| compound | space group | case | theory | remark | result | lab value |
|---|---|---|---|---|---|---|
| Ge4Se3Te | Pm | -0.8% uniaxial strain along [010] | HSE | - | calculated bandgap 1.04 eV | - |
| Sr3Ga2O6 | R-3c, #167 | - | GGA-PBEsol | - | heat of formation -2.40 eV/atom | - |
| ZrNb2MoC4 | R-3m | - | PBEsol+DMFT | - | largest paramagnetic-state d-shell local moment at long times 0.113 μ_B; largest unscreened (instantaneous) d-shell local moment 1.743 μ_B; quasiparticle mass enhancement 1.069 | - |
| C6H7N3O3 | P2_1/c, #14 | - | optB88-vdW | doubtful | average electron effective mass 4.70 mₑ | - |
| ScPd2 | Fd-3m, #227 | - | PET-OMat-S (machine-learned potential) | - | isotropic shear modulus μ (Hill approximation) 49.73 GPa; aggregate Young's modulus Y (VRH) 132.8 GPa; C11 178.7 GPa; C12 111.7 GPa; C44 64.78 GPa; Voigt-Reuss-Hill Poisson ratio ν_VRH 0.335 | - |
| Ba2TiOS3 | Immm | - | r²SCAN | - | volume per atom 22.6 Å³/atom | - |
| BaPbZr2O6 | Amm2, #38 | - | WC | - | average electron effective mass 0.61 mₑ | - |
| ordered Hf0.5Ti2.5GaO | Amm2, #38 | - | HSE12s | - | volume per atom 13.7 Å³/atom | - |
| CaMn2Bi2 | P-3m1, #164 | - | HSE | not the ground state | electronic density of states near the Fermi level (within about 0.2 eV) 0.178 states/eV per atom; spin polarization around the Fermi energy -55.30 %; maximum atom-resolved spin moment 4.455 μ_B | ordered moment 3.85 μB (trigonal CaAl2Si2-type, for Mn, neutron diffraction) |
| cubic cobalt monoxide | Fm-3m, #225 | +1.6% biaxial strain in the (110) plane | PBEsol+DMFT | not the ground state | largest paramagnetic-state d-shell local moment at long times 2.858 μ_B; largest unscreened (instantaneous) d-shell local moment 2.882 μ_B | - |
| orthorhombic Bi2Se3 | Pnma | -1.5% uniaxial strain along [010] | HSE | - | calculated bandgap 1.55 eV | unstrained Bi2Se3 (phase not stated): band gap 0.3 eV (direct) |
| V2RuPt | Cmmm, #65 | - | RPA@r2SCAN | - | heat of formation -0.45 eV/atom | - |